First-principles data

Task: estimate the r2SCAN result for monoclinic Fe₃MgRb₂F₁₂ in C2/m.
Answer: largest local magnetic moment (spin contribution) 4.210 μB

Task: estimate the r2SCAN result for rhombohedral Fe₂BiTiO₆ in R3 (+3% (0001) biaxial strain).
Answer: largest local magnetic moment (spin contribution) 3.871 μB

Q: What does PBEsol give for rhombohedral Ni₃TeO₆ in R3 (ferromagnetic configuration)?
A: The largest local magnetic moment (spin contribution) is 1.557 μB.
As measured, Ni3TeO6 (R3) has an ordered moment of 2.03 μB (for Ni, neutron powder diffraction).

Q: What does PBE give for CaFe2Ni3As3 in Cmcm?
A: The largest local magnetic moment (spin contribution) is 1.550 μB.

Task: estimate the r2SCAN result for LaMnF7 in P21.
Answer: largest local magnetic moment (spin contribution) 2.800 μB

Q: What does r2SCAN+rVV10 give for monoclinic MnBiS₃ in C2/m (+0.75% (010) biaxial strain)?
A: The largest local magnetic moment (spin contribution) is 3.043 μB.

Q: What does PBE give for orthorhombic Mn₂ZnSi₂ in Pmma?
A: The largest local magnetic moment (spin contribution) is 1.580 μB.

Q: What does r2SCAN give for a 2D form of CrOI (remark: not the ground state)?
A: The largest local magnetic moment (spin contribution) is 2.477 μB.

Q: What does r2SCAN give for cubic WNiSr₂O₆ in Fm3̄m?
A: The largest local magnetic moment (spin contribution) is 1.688 μB.
When WNiSr2O6 (I4/m) is measured, the ordered moment is 1.9 μB (for Ni, give or take 0.2, at 1.5 K, by neutron diffraction, on a powder).

Task: estimate the vdW-DF result for tetragonal Al₂TiLa₃O₉ in P4/mmm (remark: doubtful).
Answer: largest local magnetic moment (spin contribution) 0.506 μB

Task: estimate the PBEsol result for rhombohedral MnSe in R3̄m.
Answer: largest local magnetic moment (spin contribution) 4.066 μB

Task: estimate the PBE result for rhombohedral Co₄MgO₅ in R3m.
Answer: largest local magnetic moment (spin contribution) 2.486 μB

Task: estimate the PBE+U result for BaLu2V2O7 in Imm2.
Answer: largest local magnetic moment (spin contribution) 1.840 μB

Task: estimate the TPSS result for hexagonal MnCsI₃ in P6₃/mmc.
Answer: largest local magnetic moment (spin contribution) 4.503 μB
Experiment gives MnCsI3 (P63/mmc) an ordered moment of 3.7 μB (for Mn, at a low temperature, by neutron scattering).

Q: What does PBE+U give for orthorhombic FeGd₂B₄ in Ibam?
A: The largest local magnetic moment (spin contribution) is 6.920 μB.

Task: estimate the PBE result for CuIn2GeO6 in P-6m2.
Answer: largest local magnetic moment (spin contribution) 0.634 μB